Calculated properties

## tetragonal Ni$_5$Pt$_2$Fe (space group P4/mmm, No. 123)
EAM (force field) results
G$_{Hill}$: 63.93 GPa
E$_{Hill}$: 173.5 GPa
c$_{11}$: 316.8 GPa
c$_{12}$: 113.5 GPa
c$_{13}$: 179.6 GPa
c$_{33}$: 241.9 GPa

## cubic ordered GaAs$_{0.25}$Sb$_{0.75}$ (space group P$\bar{4}$3m, No. 215)
DFT-PBEsol results
G$_{Hill}$: 32.72 GPa
E$_{Hill}$: 81.89 GPa
c$_{11}$: 85.88 GPa
c$_{12}$: 39.45 GPa
c$_{44}$: 41.17 GPa

## Zr4C3N (space group Pm-3m)
PET-MAD-S 1.6 (machine-learned potential) results
G$_{Hill}$: 161.6 GPa
E$_{Hill}$: 386.9 GPa
c$_{11}$: 471.4 GPa
c$_{12}$: 83.50 GPa
c$_{44}$: 143.1 GPa
ν$_{VRH}$: 0.197

## TlCsI3 (space group Pm-3m)
DFT-PBEsol results
G$_{Hill}$: 7.08 GPa
E$_{Hill}$: 19.07 GPa
maximum zone-centre phonon frequency ω$_{max}$ of the modelled cell: 123.6 1/cm
ν$_{VRH}$: 0.348
v$_L$ (polycrystal): 2.394 km/s
polycrystalline shear wave velocity: 1.157 km/s

## rhombohedral FeRuBi$_2$O$_6$ (space group R3, No. 146)
SevenNet-l3i5 (machine-learned potential) results
G$_{Hill}$: 37.42 GPa
E$_{Hill}$: 100.3 GPa
c$_{11}$: 193.0 GPa
c$_{12}$: 120.2 GPa
c$_{13}$: 76.74 GPa
c$_{33}$: 100.8 GPa

## orthorhombic HfGe$_2$SiO$_8$ (space group Pmmm, No. 47)
SevenNet-0 (machine-learned potential) results
G$_{Hill}$: 112.5 GPa
E$_{Hill}$: 288.3 GPa
ν$_{VRH}$: 0.282
v$_L$ (polycrystal): 7.508 km/s
polycrystalline shear wave velocity: 4.138 km/s
elastic Debye temperature θ$_D$: 634.9 K

## rhombohedral CSi$_9$ (space group R3m, No. 160)
MACE-MPA-0 (machine-learned potential) results
G$_{Hill}$: 45.03 GPa
E$_{Hill}$: 115.4 GPa
c$_{11}$: 149.5 GPa
c$_{12}$: 54.64 GPa
c$_{13}$: 50.55 GPa
c$_{33}$: 183.2 GPa

## 3C-Ag
CHGNet 0.3.0 (machine-learned potential) results
G$_{Hill}$: 16.84 GPa
E$_{Hill}$: 46.96 GPa
c$_{11}$: 87.56 GPa
c$_{12}$: 66.97 GPa
c$_{44}$: 23.42 GPa
ν$_{VRH}$: 0.394
expt.: shear modulus = 29 GPa (polycrystal, cast block, average over directions, torsion), Young's modulus = 75.8 GPa (fcc, average), C11 = 120 GPa (fcc, single crystal, 298 K), C12 = 93.4 GPa (single crystal, 293 K), C44 = 45.4 GPa (cubic, 298 K), Poisson's ratio = 0.37 (polycrystal, 295 K)

## orthorhombic Hf$_2$AlKO$_6$ (space group Amm2, No. 38)
MACE-MPA-0 (machine-learned potential) results
G$_{Hill}$: 25.13 GPa
E$_{Hill}$: 66.04 GPa
ν$_{VRH}$: 0.314
v$_L$ (polycrystal): 4.446 km/s
polycrystalline shear wave velocity: 2.316 km/s
elastic Debye temperature θ$_D$: 292.2 K

## tetragonal Nb$_2$SrPbO$_6$ (space group P4/mmm, No. 123)
MACE-MPA-0 (machine-learned potential) results
G$_{Hill}$: 57.11 GPa
E$_{Hill}$: 154.3 GPa
c$_{11}$: 306.1 GPa
c$_{12}$: 108.9 GPa
c$_{13}$: 110.4 GPa
c$_{33}$: 280.6 GPa

## Si (space group Ia-3)
DFT-PBEsol results
remark: doubtful
G$_{Hill}$: 60.86 GPa
E$_{Hill}$: 149.5 GPa
ν$_{VRH}$: 0.229
theoretical Vickers hardness (H$_v$, empirical model): 9.189 GPa
v$_L$ (polycrystal): 8.165 km/s
polycrystalline shear wave velocity: 4.844 km/s
expt.: Si (Fd-3m): shear modulus = 66.5 GPa, microindentation hardness = 1150 kgf/mm², longitudinal speed of sound = 9.04 km/s, transverse speed of sound = 5.32 km/s (298 K, quasi-isotropic); Si (phase not stated): Young's modulus = 160 GPa (membrane material), Poisson's ratio = 0.22 (isotropic average)

## trigonal Zn$_3$S$_2$Te (space group P3m1, No. 156)
SevenNet-0 (machine-learned potential) results
G$_{Hill}$: 20.18 GPa
E$_{Hill}$: 54.49 GPa
c$_{11}$: 91.19 GPa
c$_{12}$: 47.71 GPa
c$_{13}$: 41.46 GPa
c$_{33}$: 102.3 GPa

## tetragonal TaTiBa$_2$O$_6$ (space group P4/mmm, No. 123)
MACE-MPA-0 (machine-learned potential) results
G$_{Hill}$: 86.64 GPa
E$_{Hill}$: 216.8 GPa
c$_{11}$: 292.2 GPa
c$_{12}$: 99.24 GPa
c$_{13}$: 87.54 GPa
c$_{33}$: 199.8 GPa

## orthorhombic ordered AlP$_{0.75}$As$_{0.25}$ (space group Amm2, No. 38)
GFN1-xTB (tight binding) results
G$_{Hill}$: 36.03 GPa
E$_{Hill}$: 92.15 GPa
ν$_{VRH}$: 0.279
theoretical Vickers hardness (H$_v$, empirical model): 5.440 GPa
v$_L$ (polycrystal): 6.633 km/s
polycrystalline shear wave velocity: 3.673 km/s

## orthorhombic Ga$_2$AsCl (space group Pmn2$_1$, No. 31)
PET-MAD-S 1.6 (machine-learned potential) results
G$_{Hill}$: 13.04 GPa
E$_{Hill}$: 34.14 GPa
ν$_{VRH}$: 0.309
v$_L$ (polycrystal): 3.485 km/s
polycrystalline shear wave velocity: 1.831 km/s
elastic Debye temperature θ$_D$: 204.1 K

## trigonal In$_4$Te$_2$SeS (space group P3m1, No. 156)
PBE+D3(BJ) results
G$_{Hill}$: 11.82 GPa
E$_{Hill}$: 30.59 GPa
c$_{11}$: 53.77 GPa
c$_{12}$: 15.65 GPa
c$_{13}$: 14.22 GPa
c$_{33}$: 33.47 GPa

## trigonal InCu$_2$AlO$_4$ (space group P$\bar{3}$m1, No. 164), in the ScCu$_2$InO$_4$ lattice
MACE-MPA-0 (machine-learned potential) results
G$_{Hill}$: 30.99 GPa
E$_{Hill}$: 82.90 GPa
c$_{11}$: 106.7 GPa
c$_{12}$: 65.91 GPa
c$_{13}$: 48.55 GPa
c$_{33}$: 267.1 GPa

## cubic NbWCdKO$_6$ (space group F$\bar{4}$3m, No. 216)
PET-OMat-S (machine-learned potential) results
G$_{Hill}$: 67.68 GPa
E$_{Hill}$: 179.3 GPa
c$_{11}$: 303.8 GPa
c$_{12}$: 103.9 GPa
c$_{44}$: 51.89 GPa
ν$_{VRH}$: 0.325

## 6R-CaGe2 (space group R-3m)
DFT (LDA) results
G$_{Hill}$: 37.50 GPa
E$_{Hill}$: 92.50 GPa
c$_{11}$: 112.8 GPa
c$_{12}$: 38.55 GPa
c$_{13}$: 33.27 GPa
c$_{33}$: 88.69 GPa

## trigonal Ca$_2$NCl (space group P$\bar{3}$m1, No. 164)
DFT-PBE results
G$_{Hill}$: 27.66 GPa
E$_{Hill}$: 71.02 GPa
c$_{11}$: 118.0 GPa
c$_{12}$: 38.24 GPa
c$_{13}$: 12.85 GPa

## InAl5 (space group C2/m)
SevenNet-l3i5 (machine-learned potential) results
G$_{Hill}$: 6.75 GPa
E$_{Hill}$: 19.50 GPa
ν$_{VRH}$: 0.445
v$_L$ (polycrystal): 4.267 km/s
polycrystalline shear wave velocity: 1.345 km/s
elastic Debye temperature θ$_D$: 172.3 K

## tetragonal ordered Si$_{0.5}$Ge$_{0.5}$O$_2$ (space group I$\bar{4}$m2, No. 119)
MACE-MPA-0 (machine-learned potential) results
G$_{Hill}$: 106.0 GPa
E$_{Hill}$: 265.7 GPa
c$_{11}$: 355.3 GPa
c$_{12}$: 103.4 GPa
c$_{13}$: 116.8 GPa
c$_{33}$: 246.2 GPa

## hexagonal ordered Si$_{0.5}$Ge$_{0.5}$ (space group P$\bar{6}$m2, No. 187)
GFN1-xTB (tight binding) results
G$_{Hill}$: 37.46 GPa
E$_{Hill}$: 96.82 GPa
c$_{11}$: 133.7 GPa
c$_{12}$: 55.54 GPa
c$_{13}$: 42.08 GPa
c$_{33}$: 152.1 GPa

## Sc3In2N5 (space group I4/mmm)
DFT-PBE results
G$_{Hill}$: 119.3 GPa
E$_{Hill}$: 293.4 GPa
c$_{11}$: 363.5 GPa
c$_{12}$: 66.52 GPa
c$_{13}$: 119.6 GPa

## TiRuC (space group P-62m)
PET-MAD-S 1.6 (machine-learned potential) results
G$_{Hill}$: 135.6 GPa
E$_{Hill}$: 347.4 GPa
c$_{11}$: 472.8 GPa
c$_{12}$: 214.2 GPa
c$_{13}$: 159.5 GPa
c$_{33}$: 392.7 GPa

## In2AlAs3 (space group C2221)
PET-OMAD-S+D3(BJ) (machine-learned potential) results
G$_{Hill}$: 26.98 GPa
E$_{Hill}$: 70.74 GPa
maximum zone-centre phonon frequency ω$_{max}$ of the modelled cell: 353.8 1/cm
energy relative to the I$\bar{4}$m2 ordering: -7.776 meV/atom

## rhombohedral NbTaKNaO$_6$ (space group R3, No. 146)
SevenNet-l3i5 (machine-learned potential) results
remark: doubtful
G$_{Hill}$: 29.28 GPa
E$_{Hill}$: 81.98 GPa
c$_{11}$: 229.2 GPa
c$_{12}$: 107.5 GPa
c$_{13}$: 86.59 GPa
c$_{33}$: 214.4 GPa

## trigonal Cu$_3$NiCo$_2$ (space group P$\bar{3}$m1, No. 164)
MACE-MPA-0 (machine-learned potential) results
G$_{Hill}$: 65.31 GPa
E$_{Hill}$: 172.0 GPa
c$_{11}$: 281.1 GPa
c$_{12}$: 117.7 GPa
c$_{13}$: 80.44 GPa
c$_{33}$: 289.2 GPa

## orthorhombic Ti$_2$ZrPb$_3$O$_9$ (space group Pmm2, No. 25)
DFT-PBEsol results
G$_{Hill}$: 41.98 GPa
E$_{Hill}$: 110.3 GPa

## cubic RuTiBa$_2$O$_6$ (space group Fm$\bar{3}$m, No. 225)
SevenNet-l3i5 (machine-learned potential) results
G$_{Hill}$: 84.52 GPa
E$_{Hill}$: 215.4 GPa
c$_{11}$: 267.3 GPa
c$_{12}$: 104.7 GPa
c$_{44}$: 86.73 GPa
ν$_{VRH}$: 0.274

## cubic GeSnO$_3$ (space group Pm$\bar{3}$m, No. 221)
PET-OMAD-S (machine-learned potential) results
G$_{Hill}$: 68.61 GPa
E$_{Hill}$: 181.1 GPa
c$_{11}$: 306.9 GPa
c$_{12}$: 97.88 GPa
c$_{44}$: 51.44 GPa

## trigonal MoTiCaO$_6$ (space group P312, No. 149)
PET-MAD-S 1.6 (machine-learned potential) results
G$_{Hill}$: 49.94 GPa
E$_{Hill}$: 130.2 GPa
c$_{11}$: 252.1 GPa
c$_{12}$: 128.5 GPa
c$_{13}$: 62.65 GPa
c$_{33}$: 108.7 GPa